Compound & Space group & Functional & Remark & Result & expt. \\
\hline
monoclinic lithium selenate (Li$_{2}$SeO$_{4}$) & P2$_{1}$/c, monoclinic & G0W0 with the Bethe-Salpeter equation (from r2SCAN) & estimated for the indirect exciton, with the direct one at 3.97 eV & calculated optical band gap (G0W0-BSE) 3.80 eV & - \\
monoclinic potassium sodium niobate (KNaNb$_{2}$O$_{6}$) & Pm, monoclinic & G0W0 with the Bethe-Salpeter equation (from r2SCAN) & estimated for the indirect exciton, with the direct one at 3.68 eV & calculated optical band gap (G0W0-BSE) 3.28 eV & - \\
ilmenite-type TlSbO$_{3}$ & R$\bar{3}$, rhombohedral & G0W0 with the Bethe-Salpeter equation (from r2SCAN) & estimated for the indirect exciton, with the direct one at 4.18 eV & calculated optical band gap (G0W0-BSE) 3.86 eV & - \\
ScInTe3 & Cmc21 & G0W0 with the Wannier-Mott model (from r2SCAN) & estimated for the indirect exciton, with the direct one at 1.54 eV, and with the binding by the Wannier-Mott model & calculated optical band gap (G0W0-BSE) 1.45 eV & - \\
hexagonal In$_{4}$Te$_{3}$S & P6$_{3}$mc, hexagonal & G0W0 with the Wannier-Mott model (from r2SCAN) & with the binding by the Wannier-Mott model & calculated optical band gap (G0W0-BSE) 0.94 eV; G0W0-BSE energy of the first direct exciton 0.94 eV & - \\
tetragonal Ba$_{4}$Zr$_{3}$O$_{10}$ & I4/mmm, tetragonal & G0W0 with the Bethe-Salpeter equation (from r2SCAN) & estimated for the indirect exciton, with the direct one at 5.09 eV & calculated optical band gap (G0W0-BSE) 4.86 eV & - \\
SrIn12O19 & P63/mmc & G0W0 with the Bethe-Salpeter equation (from r2SCAN) & - & calculated optical band gap (G0W0-BSE) 1.99 eV; G0W0-BSE energy of the first direct exciton 2.06 eV; binding energy E$_{b}$ of the lowest singlet exciton (G₀W₀ bands) 0.17 eV & - \\
Sr4As2O & I4/mmm & G0W0 with the Wannier-Mott model (from r2SCAN) & with the binding by the Wannier-Mott model & calculated optical band gap (G0W0-BSE) 2.37 eV; G0W0-BSE energy of the first direct exciton 2.43 eV & - \\
In2GeS & I-42d & G0W0 with the Wannier-Mott model (from r2SCAN) & with the binding by the Wannier-Mott model & calculated optical band gap (G0W0-BSE) 0.62 eV; G0W0-BSE energy of the first direct exciton 0.62 eV & - \\
cristobalite-type boron phosphate & I$\bar{4}$, tetragonal & G0W0 with the Bethe-Salpeter equation (from r2SCAN) & estimated for the indirect exciton, with the direct one at 10.37 eV & calculated optical band gap (G0W0-BSE) 10.02 eV & - \\
tetragonal MgGa$_{2}$GeN$_{4}$ & I$\bar{4}$2m, tetragonal & G0W0 with the Wannier-Mott model (from r2SCAN) & with the binding by the Wannier-Mott model & calculated optical band gap (G0W0-BSE) 3.71 eV & - \\
tetragonal KNaO & P4/nmm, tetragonal & G0W0 with the Bethe-Salpeter equation (from r2SCAN) & estimated for the indirect exciton, with the direct one at 4.36 eV & calculated optical band gap (G0W0-BSE) 4.25 eV & - \\
chalcopyrite magnesium silicon arsenide & - & G0W0 with the Wannier-Mott model (from r2SCAN) & with the binding by the Wannier-Mott model & calculated optical band gap (G0W0-BSE) 2.09 eV & optical gap 1.83 eV (at an unstated temperature) \\
orthorhombic CdAlSbSe & Pmn2$_{1}$, orthorhombic & G0W0 with the Wannier-Mott model (from r2SCAN) & with the binding by the Wannier-Mott model & calculated optical band gap (G0W0-BSE) 1.64 eV; G0W0-BSE energy of the first direct exciton 1.64 eV & - \\
tetragonal Ra$_{4}$Zr$_{3}$TiO$_{12}$ & P4/mmm, tetragonal & G0W0 with the Bethe-Salpeter equation (from r2SCAN) & - & calculated optical band gap (G0W0-BSE) 3.08 eV; calculated exciton binding energy included in the optical gap 0.42 eV & - \\
tetragonal MgAl$_{2}$GeN$_{4}$ & I$\bar{4}$2m, tetragonal & G0W0 with the Wannier-Mott model (from r2SCAN) & with the binding by the Wannier-Mott model & calculated optical band gap (G0W0-BSE) 5.22 eV; G0W0-BSE energy of the first direct exciton 5.22 eV & - \\